Q: What does PET-OMAD-S (machine-learned potential) give for the Ir-Rh-Al compound IrRh$_2$Al$_3$ (Cmmm, no. 65) (remark: without LO-TO splitting)?
A: The ω$_{max}$(Γ) is 349 cm-1.

Task: estimate the r²SCAN result for LiAgNiTe2 (C2/m).
Answer: near-Fermi-level density of states (DOS, window half-width ≈ 0.2 eV) 0.534 states/eV per atom

Task: estimate the GGA-PBEsol result for Ga3AlN2Sb2 (Cmm2).
Answer: heat of formation -0.06 eV/atom

Task: estimate the LDA result for BaPbZr$_2$O$_6$ (barium lead zirconium oxide) (Pmm2, no. 25) ((001) in-plane biaxial strain of +1.5%).
Answer: average volume per atom 14.5 Å³ per atom

Task: estimate the r²SCAN result for Na4SeSO8 (F222).
Answer: m$_e$* 0.64 m_0

Task: estimate the GGA-PBE result for Sc4Ga3AlN8 (Pm) (remark: doubtful).
Answer: hole conductivity effective mass (directional harmonic mean) 1.742 m_0

Q: What does HSE06@PBE give for GeSi3O8 (C2) (-0.8% biaxial strain in the (001) plane)?
A: The theoretical smallest direct gap is 6.759 eV.

Q: What does GGA-PBE give for Si2P2O (Cmc21)?
A: The average volume per atom is 19.0 Å³ per atom.

Task: estimate the r²SCAN result for a two-dimensional (2D) nanosheet of ordered In$_{0.5}$Ga$_{0.5}$Se.
Answer: softest optical mode frequency at q = 0 (negative if unstable) 47.45 cm-1

Q: What does LDA (VWN) give for the Ti-Ta-Ru-Co compound TiTaRuCo (P4mm, no. 99)?
A: The magnetic moment per atom is 0.22 Bohr magnetons per atom.

Q: What does GGA-PBEsol give for the Ir-Pd compound IrPd$_3$ (P$\bar{6}$m2, no. 187)?
A: The theoretical electronic band gap is 0.00 eV.

Q: What does GGA-PBE give for ordered Ta$_{0.5}$Nb$_{0.5}$Bi (Imm2, no. 44)?
A: The softest optical mode frequency at q = 0 (negative if unstable) is 75.94 cm-1.

Q: What does HSE06@PBE give for CdSnO$_3$ (cadmium tin oxide) (R3c, no. 161)?
A: The theoretical electronic band gap is 2.33 eV.
Experiment gives CdSnO3 (Pnma) a band gap of 3.0 eV (powder).

Task: estimate the r²SCAN result for SmMn$_2$Si$_2$ (samarium manganese silicide) (I4/mmm, no. 139) ((001) in-plane biaxial strain of -3%).
Answer: magnetic moment per atom 1.98 Bohr magnetons per atom

Task: estimate the r²SCAN result for BaY$_2$MnO$_5$ (barium yttrium manganese oxide) (I4/mcm, no. 140).
Answer: largest on-site spin moment 4.290 μB

Task: estimate the B3LYP result for zinc-blende SiC (sheared by +1.2% between the [001] and [110] axes) (remark: doubtful: it includes the strain energy of another functional's geometry).
Answer: ΔE vs. the undeformed cell 1.219 meV atom⁻¹

Q: What does GGA-PBE give for Co$_2$C (cobalt carbide) (Pnnm, no. 58) (under biaxial strain of +3.6% in the (001) plane, other dimensions fixed)?
A: The near-Fermi-level density of states (DOS, window half-width ≈ 0.2 eV) is 1.087 states/eV per atom, the ΔE vs. the undeformed cell is 37.01 meV atom⁻¹ and the mean biaxial stress (tension positive) is 16.02 GPa.

Task: estimate the GGA-PBE result for HfV$_3$O$_8$ (hafnium vanadium oxide) (P$\bar{4}$m2, no. 115).
Answer: density 6.271 g/cm^3, mean nearest-neighbor separation 1.916 Å, a 3.398 Å, cell parameter along the c axis 10.54 Å and average V-site bond length (4 nearest neighbors) 1.897 Å

Task: estimate the GGA-PBEsol result for Pt$_4$TiSi$_3$ (platinum titanium silicide) (Pm, no. 6) ((010) in-plane biaxial strain of -0.8%).
Answer: longest Pt bond length in the first coordination shell 2.952 Å and lattice strain perpendicular to the (010) planes 1.253 %

Task: estimate the GGA-PBEsol result for ZrSi$_3$Ge$_4$ (Pmm2, no. 25).
Answer: heat of formation 0.21 eV/atom

Q: What does MACE-MPA-0+D3(BJ) (machine-learned potential) give for LaGaSc$_2$O$_6$ (lanthanum gallium scandium oxide) (R3, no. 146)?
A: The average volume per atom is 12.1 Å³ per atom.

Q: What does LDA give for ScIn$_3$O$_6$ (scandium indium oxide) (R3, no. 146) (at the lattice parameters of In$_3$GaO$_6$)?
A: The m$_e$* is 0.28 m_0.

Task: estimate the LAK result for the Ti-Ta-Ag-Cu compound TiTaAgCu$_2$ (I4mm, no. 107).
Answer: near-Fermi-level density of states (DOS, window half-width ≈ 0.2 eV) 0.986 states/eV per atom

Task: estimate the LDA result for LaH$_2$F (P6/mmm, no. 191) (remark: doubtful).
Answer: softest optical mode frequency at q = 0 (negative if unstable) 46.56 cm-1

Q: What does PW91 give for ordered NiGe$_{0.25}$Si$_{0.75}$ (R3, no. 146) ((0001) in-plane biaxial strain of +0.5%)?
A: The near-Fermi-level density of states (DOS, window half-width ≈ 0.2 eV) is 0.358 states/eV per atom.

Task: estimate the MS2 result for a sheet of ZnSc2S4 (on the lattice of ZnIn2S4) (remark: doubtful).
Answer: electron work function 6.90 eV

Task: estimate the LDA result for Ti2CrSi6 (C222).
Answer: theoretical electronic band gap 0.00 eV

Q: What does Stillinger-Weber (force field) give for ordered Hg$_{0.5}$Zn$_{0.5}$S (Cm, no. 8) ((010) in-plane biaxial strain of +1.5%)?
A: The ΔE vs. the undeformed cell is 3.715 meV atom⁻¹ and the mean biaxial stress (tension positive) is 1.736 GPa.

Q: What does CHGNet 0.3.0 (machine-learned potential) give for Pt2Si (I4/mmm) (remark: doubtful; without LO-TO splitting)?
A: The ω$_{max}$(Γ) is 229 cm-1.

Task: estimate the GGA-PBE result for nickelskutterudite (NiAs$_3$) (Im$\bar{3}$, no. 204).
Answer: softest optical mode frequency at q = 0 (negative if unstable) 92.17 cm-1

Task: estimate the LDA result for ordered MoS$_{1.5}$Se$_{0.5}$ (P2$_1$/m, no. 11) (remark: doubtful: it includes the strain energy of another functional's geometry).
Answer: heat of formation -0.99 eV/atom

Q: What does PBE+U give for the Gd-Fe-Tl compound Gd$_3$FeTl$_{10}$ (Pmmm, no. 47)?
A: The largest on-site spin moment is 7.090 μB.